DFT results

niobium(II) sulfide (space group Pm-3m); r2SCAN+rVV10; volume 19 Å³ per atom [expt.: NbS (P-6m2): volume 15.55 Å³/atom (diffraction)]
LaCuTe (space group P4/nmm); HSE06; volume 28 Å³ per atom
Pt3Au6Zn2Hg (space group Cmm2); HSE06; volume 17 Å³ per atom
SrNiF6 (space group R-3m); SCAN; volume 12 Å³ per atom [expt.: volume 12.02 Å³/atom (diffraction)]